First-principles data

Na3LiSn2O6 [C2/m, monoclinic] by r2SCAN => cell volume per atom 11.5 Å³/atom
Ba5Ga [P4/mmm, tetragonal] by r2SCAN => net spin moment 0.00 μ_B/atom
C10H12Br6N4O [Fdd2] by r²SCAN+rVV10 => DOS effective mass md* of the conduction band 7.3 m_0, effective conduction band density of states (300 K) 5e+20 cm^-3, E_CB2 − E_CB1 0.00 eV, hole effective mass mp* 9.5 m_0, valence-band density-of-states effective mass 9.5 m_0, effective density of states in the valence band at 300 K 7.3e+20 cm^-3
K3NaP2O7 [C2221, orthorhombic] by r2SCAN => number of 3p electrons per potassium atom in filled states 6.0, occupied K 3p band centre relative to the VBM -11.43 eV, number of 3p electrons per phosphorus atom in filled states 1.1, occupied P 3p band centre relative to the VBM -4.58 eV, number of 2p electrons per oxygen atom in filled states 5.1, occupied O 2p band centre relative to the VBM -2.23 eV
SrMgIn2 [Pnma, orthorhombic] by r2SCAN => optical reflectivity R at 450 nm 66 %, optical reflectivity R at 550 nm 69 %, optical reflectivity R at 633 nm 68 %, optical reflectivity R at 650 nm 67 %
Mg4Ir3Zn [I4/mmm] by r2SCAN => nearest-neighbour Mg–Ir distance 2.66 angstrom, nearest-neighbour Mg–Zn distance 2.73 angstrom
YAuSnTe3 [Pnma, orthorhombic] by r²SCAN+rVV10 => mean Bader atomic volume of yttrium 16.2 Å^3, mean Bader atomic volume of gold 25.5 Å^3, mean Bader atomic volume of tin 25.9 Å^3, mean Bader atomic volume of tellurium 36.4 Å^3
NiSn4 [Ccce] by r2SCAN => ΔHf 0.00 eV atom⁻¹
Nb3WMo [C2/m, monoclinic] by r2SCAN (remark: metallic, and in good metals electrons carry most of the heat) => K/G 3.35, longitudinal sound velocity vL 5.29 km s⁻¹, shear wave velocity 2.45 km s⁻¹, mean sound velocity vm 2.76 km s⁻¹, characteristic Debye temperature Θ 319 K, κph,min 0.86 W/mK
C13H14N6O2 [P-1, triclinic] by HSE06 => computed smallest direct band-gap energy Eg,dir 4.08 eV, computed electronic band gap Eg with SOC included 3.97 eV
K5CuO2Se [P4/mmm, tetragonal] by r²SCAN+rVV10 => mean Bader atomic volume of potassium 22.2 Å^3, mean Bader atomic volume of copper 30.6 Å^3, mean Bader atomic volume of oxygen 17.4 Å^3, mean Bader atomic volume of selenium 50.9 Å^3
Ac4N2Se2S [C2/m, monoclinic] by HSE06 => computed smallest direct band-gap energy Eg,dir 1.80 eV, computed electronic band gap Eg with SOC included 1.72 eV, computed direct gap Eg,dir with spin-orbit coupling included 1.77 eV
potassium triniobate (KNb3O8) [Cmcm, orthorhombic] by r2SCAN => DOS effective mass md* of the conduction band 2.1 m_0, effective conduction band density of states (300 K) 7.5e+19 cm^-3, E_CB2 − E_CB1 0.03 eV, hole effective mass mp* 6.7 m_0, valence-band density-of-states effective mass 10 m_0, effective density of states in the valence band at 300 K 8.2e+20 cm^-3
BaCaGa4O8 [Imm2, orthorhombic] by r2SCAN => cell volume per atom 13.9 Å³/atom [observed: volume = 14.01 Å³/atom (293 K, diffraction)]
Sr3Ni2Sn3 [C2/m, monoclinic] by r2SCAN => (ρλ)_max (worst transport axis) 43.8 ×10⁻¹⁶ Ω m²
Y2AgAu4Al3 [P-4m2] by r2SCAN => width of the hyperbolic region 0.00 eV, absorptive part ε2 of the interband dielectric function averaged from 800 to 2500 nm 37
Ba6NiAg [P-31c, trigonal] by r2SCAN => elastic tensor component C11 21.2 GPa, elastic tensor component C12 7.5 GPa, elastic tensor component C13 6.1 GPa, elastic tensor component C33 23.9 GPa, elastic tensor component C44 5.3 GPa, elastic tensor component C15 -1.8 GPa
ScCr2GeS6 [R3, rhombohedral] by r2SCAN => DOS at EF 0.18 per eV per atom
Li3Tm3ZrSe8 [R-3m] by r2SCAN => electron mass m* in the basal (ab) plane 0.61 m_0, effective mass of electrons along the crystallographic c axis 1.1 m_0
Ti4Pd2Zn [R-3m] by r2SCAN => mean Bader atomic volume of titanium 12.9 Å^3, mean Bader atomic volume of palladium 21.4 Å^3, mean Bader atomic volume of zinc 14.6 Å^3
CrPS3 [Pnma, orthorhombic] by r²SCAN+rVV10 => principal component of the electric field gradient at the chromium site 0.61 ×10²¹ V/m², Cr quadrupolar asymmetry parameter ηQ 0.13, magnitude of CQ(Cr) 2.23 MHz, max. NQR freq. (Cr) 1.12 MHz, principal component of the electric field gradient at the phosphorus site -11.0 ×10²¹ V/m², P quadrupolar asymmetry parameter ηQ 0.12
MnRuSb6 [C2/m, monoclinic] by r²SCAN+rVV10 => ΔHf -0.16 eV atom⁻¹
Na2LiTlCl4 [Cmcm, orthorhombic] by r²SCAN+rVV10 shifted to the HSE06 gap => refractive index along the a axis at 589 nm 1.79, refractive index for 589 nm light polarised parallel to the b-axis 1.80, index of refraction along c at a wavelength of 589 nm 1.78
Ti3OsSe8 [C2/m] by r²SCAN+rVV10 => cell volume per atom 21.4 Å³/atom
Ba3MgAu [C2/m, monoclinic] by r2SCAN => cell volume per atom 45.0 Å³/atom
La2MnScSe5 [Cmc21, orthorhombic] by r2SCAN => cell volume per atom 24.7 Å³/atom
La2Mn2Ni15 [R-3m, rhombohedral] by r2SCAN => principal component of the electric field gradient at the lanthanum site 9.19 ×10²¹ V/m², La quadrupolar asymmetry parameter ηQ 0.00, magnitude of CQ(La) 45.8 MHz, max. NQR freq. (La) 9.81 MHz, principal component of the electric field gradient at the manganese site 4.67 ×10²¹ V/m², Mn quadrupolar asymmetry parameter ηQ 0.00
Ti9InAl2 [P4/mmm, tetragonal] by r2SCAN => number of 3d electrons per titanium atom in filled states 2.9, occupied Ti 3d band centre relative to EF -1.26 eV, number of 5s electrons per indium atom in filled states 1.2, occupied In 5s band centre relative to EF -6.51 eV, number of 5p electrons per indium atom in filled states 2.7, occupied In 5p band centre relative to EF -2.60 eV
Sr2Ag3Au [Cm, monoclinic] by r2SCAN => real relative permittivity (n² − k²) at 633 nm -7.0, imaginary permittivity ε″ at 633 nm 17
K2AgPbBr6 [P21/c, monoclinic] by r²SCAN+rVV10 => number of 6p electrons per lead atom in filled states 1.5, number of 4p electrons per bromine atom in filled states 5.5, occupied Br 4p band centre relative to EF -2.03 eV
BaLa2F8 [C2/m] by r2SCAN => ΔHf -4.39 eV atom⁻¹
Au14InAl [Amm2, orthorhombic] by r2SCAN => magnitude of CQ(Al) 4.54 MHz, max. NQR freq. (Al) 1.21 MHz